DFT results

With TM, we obtain for Al3CoTa2 (R-3m) (+1% uniaxial strain along [11-20]) an average volume per atom of 14.5 Å3/atom.
Calculations on AlZnZr (I4mm) with N12 yield an average volume per atom of 17.4 Å3/atom.
With DFT-HSE06, we obtain for Au2Ti5W (P-4m2) a density of states within about 0.2 eV of the Fermi energy of 0.609 states/eV per atom.
Calculations on K2InBiI6 (R-3) with DFT-PBEsol yield a K_0 of 13 GPa.
Calculations on BaLaNb2O6 (P4/mmm) with DFT-r2SCAN yield a density of states within about 0.2 eV of the Fermi energy of 0.363 states/eV per atom.
With PBEsol+SOC, we obtain for CuF3 (C2/m) a magnetic moment per atom of 0.50 μ_B/atom.
With DFT-r2SCAN, we obtain for Ag2HgCl2Br2 (C2) (+3.38% shear strain between [001] and [010]) a mean nearest-neighbor separation of 2.574 Å, a shortest bond length from Br to its first coordination sphere of 2.608 Å and a longest center-to-vertex distance in the Br coordination polyhedron of 2.754 Å.
Calculations on HNa3S (Pm-3m) with PET-OMat-S (machine-learned potential) yield a lowest optical phonon frequency at Γ (imaginary shown as negative) of 84.19 cm-1.
With M06-HF, we obtain for AgAlS4Si (I-4) (+1% biaxial strain in the (001) plane) a theoretical energy gap of 9.03 eV.
With DFT-r2SCAN, we obtain for VTiSiC3 (P3m1) (at 6 GPa) an average volume per atom of 11.3 Å3/atom.
Calculations on Ag2HfRb2S4 (C222) with DFT-PBEsol (remark: without LO-TO splitting) yield a highest-frequency Γ mode without LO–TO splitting of 363 cm-1.
With DFT-HSE06, we obtain for Mo6TiV (P4/mmm) a density of states within about 0.2 eV of the Fermi energy of 0.470 states/eV per atom.
Calculations on Na3TeF (Pm-3m) (+3.6% uniaxial strain along [111]) with DFT-r2SCAN yield an E(ε) − E(0) of 4.373 meV per atom and a uniaxial stress σ (positive in tension) of 1.883 GPa.
With DFT-PBEsol, we obtain for Ni8W (I4/mmm) an average volume per atom of 10.9 Å3/atom.
With PET-MAD-S 1.6 (machine-learned potential), we obtain for Cd2Pb2Se5Zn (R3m) a ΔE_f of -0.63 eV/atom.
Calculations on ZrNb2ReS8 (P3m1) with PBEsol+SOC yield a magnetic moment per atom of 0.00 μ_B/atom.
Calculations on GeSi (C2/m) (at 2 GPa) with DFT-r2SCAN yield an average volume per atom of 20.9 Å3/atom.
With Stillinger-Weber (force field), we obtain for CdSSe2TeZn3 (Cm) a K_0 of 69 GPa.
Calculations on MgTi2O5 (Pmmn) with DFT-r2SCAN yield an average volume per atom of 12.1 Å3/atom. Experiment gives MgTi2O5 (Cmcm) a volume of 11.37 Å³/atom (diffraction).
With DFT-r2SCAN, we obtain for D03 Mn3Ga (Fm-3m) (remark: not the ground state; doubtful) a ΔE_f of -0.04 eV/atom.
With DFT-r2SCAN, we obtain for AlBeN2PSi (Cc) an average volume per atom of 11.4 Å3/atom.
With DFT-r2SCAN, we obtain for zincblende magnesium selenide (F-43m) (-1.6% biaxial strain in the (001) plane) an average volume per atom of 25.9 Å3/atom.
Calculations on AuInLaPd (R3m) with DFT-r2SCAN yield a bulk resistivity at room temperature of 34.7 uOhm cm.
Calculations on Cd2PbSTe2 (P3m1) with DFT-PBEsol yield an average volume per atom of 33.7 Å3/atom.